Formula & Space group & Case & Method & Remark & Maximum zone-center phonon frequency (no LO-TO splitting) [cm^-1] & measured \\
\hline
In2AlN2Sb & Imm2 & - & PET-MAD-S 1.6 (machine-learned potential) & without LO-TO splitting & 627 & - \\
Mg$_{2}$Zn$_{5}$STe$_{6}$ & No. 160 & - & SevenNet-0+D3(BJ) (machine-learned potential) & without LO-TO splitting & 291 & - \\
GeZr$_{3}$O$_{8}$ & No. 21 & cell parameters taken from HfZr$_{3}$O$_{8}$ & MACE-MPA-0+D3(BJ) (machine-learned potential) & without LO-TO splitting & 701 & - \\
GeHf2N4 & R3m & - & SevenNet-0 (machine-learned potential) & without LO-TO splitting & 775 & - \\
ordered CdS$_{0.75}$Te$_{0.25}$ & No. 156 & -3.6% equibiaxial strain in (0001) & PET-MAD-S 1.6 (machine-learned potential) & without LO-TO splitting & 307 & - \\
PbSe & - & 2D sheet, biaxially strained in plane by -1% & LDA & without LO-TO splitting & 172 & - \\
rhombohedral InSe & - & - & r²SCAN+D3(BJ) & without LO-TO splitting & 228 & highest zone-centre phonon = 227 cm⁻¹ (gamma (layered), Raman) \\
Ge3Si5 & P3m1 & -0.5% biaxial strain in the (0001) plane & Tersoff (force field) & without LO-TO splitting & 517 & - \\
Mg2ZrSnO6 & I4/m & - & PBEsol & without LO-TO splitting & 881 & - \\
ordered Sn$_{0.5}$Ge$_{0.25}$Si$_{0.25}$ & No. 115 & -1% equibiaxial strain in (001) & MACE-MPA-0 (machine-learned potential) & without LO-TO splitting & 299 & - \\
4H-Cu & No. 194 & - & GFN1-xTB (tight binding) & without LO-TO splitting & 148 & - \\
ordered AlSe$_{0.75}$S$_{0.25}$ & No. 156 & under biaxial strain of -1.5% in the (0001) plane, other dimensions fixed & PET-OMAD-S+D3(BJ) (machine-learned potential) & without LO-TO splitting & 479 & - \\
SrMg$_{2}$F$_{6}$ & No. 164 & - & PBEsol & without LO-TO splitting & 481 & - \\
PtAl$_{2}$ & No. 139 & -3% equibiaxial strain in (001) & EAM (force field) & doubtful: it relaxed to a cell whose proportions differ from the given one's by over 8%; without LO-TO splitting & 280 & - \\
MoP & No. 187 & -1.2% equibiaxial strain in (0001) & optB88-vdW & without LO-TO splitting & 398 & unstrained MoP (P-6m2): highest zone-centre phonon = 409 cm⁻¹ (single crystal, Raman at room temperature) \\
ordered CdS$_{0.5}$Se$_{0.5}$ & No. 123 & - & PBEsol & without LO-TO splitting & 202 & - \\
In$_{3}$GaSb$_{2}$P$_{2}$ & No. 35 & - & PBE & without LO-TO splitting & 288 & - \\
tolbachite (CuCl$_{2}$) & - & - & vdW-DF2 & doubtful; without LO-TO splitting & 253 & - \\
TaGe & No. 194 & - & MACE-MPA-0 (machine-learned potential) & without LO-TO splitting & 223 & - \\
CuCoPtNi & No. 47 & - & SevenNet-l3i5 (machine-learned potential) & without LO-TO splitting & 248 & - \\
purple plague (AuAl$_{2}$) & - & under uniaxial strain of +1.5% in the [001] direction & PET-OMat-S (machine-learned potential) & without LO-TO splitting & 238 & - \\
ordered PtGe$_{0.25}$Si$_{0.75}$ & No. 31 & - & SevenNet-l3i5 (machine-learned potential) & without LO-TO splitting & 375 & - \\
FeCoPdNi & No. 47 & - & MACE-MPA-0 (machine-learned potential) & without LO-TO splitting & 235 & - \\
ordered In$_{0.5}$Ga$_{0.5}$S & No. 186 & - & PBE+D3(BJ) & without LO-TO splitting & 323 & - \\